Compound & Space group & Case & experiment & Functional & Remark & Result \\
\hline
cubic cadmium(II) telluride & - & uniaxially strained by +1.6% along [001] & - & PBE & - & strain energy E_s 0.641 meV atom⁻¹; axial stress under uniaxial loading (tensile positive) 0.391 GPa \\
CsRbMnHgF6 & P42/mmc & - & - & PBE+U & - & magnetic moment 0.50 μB/atom \\
ScCu2GaO4 & P-3m1 & - & - & PBE & - & compression modulus 140 GPa \\
tetragonal AgSrSF & #129 & uniaxially strained by -3.6% along [001] & - & PBEsol & - & softest optical mode frequency at q = 0 (negative if unstable) 47.32 cm^-1 \\
orthorhombic Zr2CaBaO6 & #44 & - & - & PET-OMat-S+D3(BJ) (machine-learned potential) & - & cell volume per atom 14.0 Å3/atom \\
trigonal AlGaIn2Sb4 & #156 & +2.4% biaxial (0001) strain at constant perpendicular cell length & - & PBEsol & - & softest optical mode frequency at q = 0 (negative if unstable) 29.05 cm^-1 \\
beta-SnS & Cmcm & - & SnS (Pnma): band gap 1.01 eV (powder, diffuse reflectance spectroscopy) & HSE06 & - & calculated energy gap 0.57 eV \\
triclinic MnCuKF6 & #2 & - & - & PBE+U & - & largest atomic spin magnetic moment 3.800 Bohr magnetons \\
orthorhombic Al2CuRu & #65 & (100) biaxial strain, ε = -1.5% & - & PBEsol & - & cell parameter a 5.831 Å; b 23.68 Å; lattice parameter c 2.991 Å; volumetric mass density 7.031 g/cm³; ⟨d_NN⟩ 2.541 Å; d_min(Ru–first shell) 2.521 Å \\
trigonal Sn2Si5Ge & #156 & - & - & r2SCAN & doubtful: the gap is so narrow that the bands may be crossed or inverted & calculated direct gap E_g,dir 0.074 eV \\
tetragonal Ti2LaRbS6 & #123 & - & - & SevenNet-l3i5 (machine-learned potential) & - & ΔE_f -1.43 eV atom⁻¹ \\
orthorhombic Mo2Nb & #69 & using the WMo2 cell parameters & - & LAK & - & electronic density of states near the Fermi level (within about 0.2 eV) 0.469 states/eV per atom; average electron speed at the Fermi level 8.697 10⁵ m/s \\
Zn4Se3S & Pm-3m & - & - & PBE & - & volumetric mass density 5.914 g/cm³; ⟨d_NN⟩ 2.650 Å; cell parameter a 5.301 Å; mean Zn-site bond distance (CN = 6) 2.650 Å \\
Ba2ZrSnO6 & Fm-3m & at 6 GPa & BaZr0.5Sn0.5O3 (alloy, Pm-3m) at ambient pressure: band gap 4.2 eV (UV-vis diffuse reflectance at room temperature) & HSE06@PBE & - & calculated energy gap 6.55 eV \\
Nb2O5 & P2/m & -3% uniaxial strain along [010], other dimensions held & - & r2SCAN & - & strain energy E_s 21.20 meV atom⁻¹; axial stress under uniaxial loading (tensile positive) -15.43 GPa \\
monoclinic MoWZr2N4 & #8 & - & - & r2SCAN & - & electronic density of states near the Fermi level (within about 0.2 eV) 0.288 states/eV per atom \\
orthorhombic Ge9Si & #44 & - & - & PET-OMat-S (machine-learned potential) & - & compression modulus 58 GPa \\
SnGe4Si & C2 & - & - & GFN1-xTB (tight binding) & - & cell volume per atom 22.4 Å3/atom \\
hexagonal GaInSe2 & #187 & - & - & SevenNet-l3i5 (machine-learned potential) & doubtful: it includes the strain energy of another functional's geometry & ΔE_f -0.52 eV atom⁻¹ \\
hexagonal PtAs & #194 & - & - & PBEsol & - & cell volume per atom 17.6 Å3/atom \\
Nb4TiN5 & I4/mmm & - & - & MACE-MPA-0 (machine-learned potential) & - & Hill-averaged shear modulus G_H 107.5 GPa; polycrystalline Young's modulus (Hill) 286.2 GPa; elastic constant C11 424.9 GPa; elastic constant C12 293.0 GPa; elastic constant C13 169.0 GPa; elastic constant C33 449.6 GPa \\
Mo3Ir & Pm-3n & - & - & PBEsol & - & electronic density of states near the Fermi level (within about 0.2 eV) 1.168 states/eV per atom \\
BaS2 & I4/mmm & - & - & PBE0 & - & calculated direct gap E_g,dir 3.081 eV \\
TiSnSe4 & - & sheet & - & HSE03 & - & calculated energy gap 0.00 eV \\
trigonal ZnCd5S5Se & #157 & - & - & r2SCAN & - & elastic constant C13 43.78 GPa; elastic constant C33 100.1 GPa; elastic constant C44 16.13 GPa; isotropic Poisson ratio (VRH) 0.361; v_L (polycrystal) 4.217 km s⁻¹; transverse sound velocity v_t of the polycrystalline aggregate 1.966 km s⁻¹ \\
tetragonal Pb2Pd & #140 & (001) biaxial strain, ε = +4.5% & - & r2SCAN & - & perpendicular strain ε_⊥ along the (001) normal -3.802 % \\
tetragonal SnPbSr2O6 & #87 & pressure: 6 GPa & - & PBE+D3 & - & m_e* 0.27 m_e \\
monoclinic PdPtCoFe9 & #6 & uniaxially strained by +0.8% along [001] & - & PBEsol & - & longest Pd–X distance (X = first-shell neighbor) 3.165 Å; average strain perpendicular to the loading direction -0.289 % \\
RbCuH2O2 & C2 & - & - & PBEsol+D3 & - & m_e* 0.78 m_e \\
tetragonal Pd2MnBa & #123 & - & - & r2SCAN & - & magnetic moment 1.18 μB/atom \\
SiSn & P63/mmc & - & - & GFN1-xTB (tight binding) & - & cell volume per atom 18.9 Å3/atom \\
ZrMoN2 & P-6m2 & - & - & MACE-MPA-0 (machine-learned potential) & doubtful: it relaxed to a cell whose proportions differ from the given one's by over 8%; without LO-TO splitting & highest Γ-point phonon frequency 461 cm^-1 \\